Calculated properties

Calculations on the (11-20) surface of BaAg2 (space group P6/mmm) (7.2 Å film) with HSE12 yield a mean density of states in a window of roughly ±0.2 eV centred on EF of 0.299 states/eV per atom.
Calculations on the point defect Se_P (site 2 of 5) in ordered In0.2Al0.8P (space group Cm) (20% Se doping) with HSE06 yield a theoretical largest Eg near the Fermi energy of 2.051 eV and a theoretical energy of the lowest unoccupied state relative to the highest occupied state of 0.000 eV.
With r2SCAN, we obtain for the point defect V_Pr^{0} in PrRu2Ge2 (space group I4/mmm) (25-atom supercell, referenced to the pure elements) (remark: doubtful: it includes the strain energy of another functional's geometry) an E_f of 5.0 eV.
Calculations on the point defect Y_Pt^{0} in La2YPt2 (space group P4/mbm) (30-atom supercell, referenced to the pure elements) with HSE06 (remark: doubtful: it includes the strain energy of another functional's geometry) yield an E_f of 4.1 eV.
With PET-OMat-S (machine-learned potential), we obtain for Ta2TiCr3P3 (space group Amm2) a shear sound speed (polycrystalline) of 3.783 km/s and a θD from the mean sound velocity of 531.3 K.
Calculations on the (001) surface plane of Pt5Ag6 (space group C2/m) (t_film = 13.3 Å) with r2SCAN yield a mean NN distance of 2.749 Å, a slab thickness between the outermost nuclei of 12.71 Å and a shortest interatomic contact of 2.692 Å.
In experiments on KBr (Fm-3m), the volume is 35.69 Å³/atom (diffraction). Calculations on rock-salt KBr with PET-OMat-S (machine-learned potential) yield a V/N of 38 Å³/atom.
Calculations on the (100) surface of BaAgSeF (space group P4/nmm) (8.6 Å film) with optB88-vdW (remark: doubtful: it includes the strain energy of another functional's geometry) yield a γ_surf of 0.8 J/m^2.
Calculations on the point defect W_Mo^{0} in Nb2W3Mo2 (space group R-3m) (28-atom host supercell) with r2SCAN yield a mean radial displacement of the defect's first coordination shell (positive outward) of 0.004 Å and a largest host-atom relaxation distance of 0.009 Å.
With r2SCAN, we obtain for half-Heusler TiNiGe a B0 of 160 GPa.
Calculations on the (11-20) surface of TaNb2WC4 (space group R3m) (6.3 Å film) with HSEsol yield a mean density of states in a window of roughly ±0.2 eV centred on EF of 0.296 states/eV per atom.
With mTASK, we obtain for a sheet of HfSSe (space group C2/m) (1 layer) a conduction band minimum below the vacuum level of 4.5 eV.
Calculations on the (110) surface of Hf4C3N (space group P4/mmm) (9.2 Å film) with HSE06 yield a theoretical bandgap energy of 0.0 eV.
Calculations on the (10-10) surface plane of Pd2Cu7 (space group P-31m) (t_film = 7.8 Å) with PBEsol yield a work function Φ of 4.5 eV.
Calculations on Sb substituting for Sn (site 3 of 3) in Sn3Ge5 (space group Cm) (1 in 12) with vdW-DF3-opt2 (remark: doubtful: it includes the strain energy of another functional's geometry) yield a substitution energy E_sub of 0.4 eV.
With PET-OMat-S (machine-learned potential), we obtain for the point defect V_Mg^{0} (9-fold site) in Mg8Pd2Sn3 (space group Cmmm) (26-atom supercell, referenced to the pure elements) an E_f of 0.6 eV.
Calculations on Ba2Sr2Ge2AsSe7 (space group P1) (far configuration) with PBEsol (remark: doubtful: the reference from which the result counts may be unsound) yield a pair association energy (negative favors association) of -0.618 eV.
With MACE-MPA-0 (machine-learned potential), we obtain for P substituting for B in Sc2TiRh5B2 (space group P4/mbm) (1 in 8) a substitution energy E_sub of -0.3 eV.
With PBEsol, we obtain for the (010) surface plane of K2PdS2 (space group Cmc21) (t_film = 17.2 Å) a theoretical bandgap energy of 0.3 eV.
With r2SCAN, we obtain for the (11-20) surface of Ga5N2P2Sb (space group R3m) (3.6 Å film) a conduction band minimum below the vacuum level of 3.4 eV.
With OFR2, we obtain for the point defect W_Mo^{0} (site 1 of 2) in WMo3Se6Te2 (space group P-6m2) (36-atom host supercell) a theoretical largest Eg near the Fermi energy of 0.597 eV and a theoretical energy of the lowest unoccupied state relative to the highest occupied state of 0.597 eV.
With r2SCAN+rVV10, we obtain for a neutral Ni-on-Cu antisite (site 2 of 2) in Sc4NiCu3 (space group P4/mmm) (32-atom cell, from the pure elements) an E_f of -0.4 eV.
Calculations on Sr4Ca4Si3Ge (space group I4mm) with LDA (remark: doubtful: it includes the strain energy of another functional's geometry) yield a formation energy of -0.5 eV per atom.
Calculations on the (11-20) surface plane of Ca2NCl (space group P63/mmc) (t_film = 7.2 Å) with MACE-MPA-0 (machine-learned potential) yield a γ_surf of 0.8 J/m^2.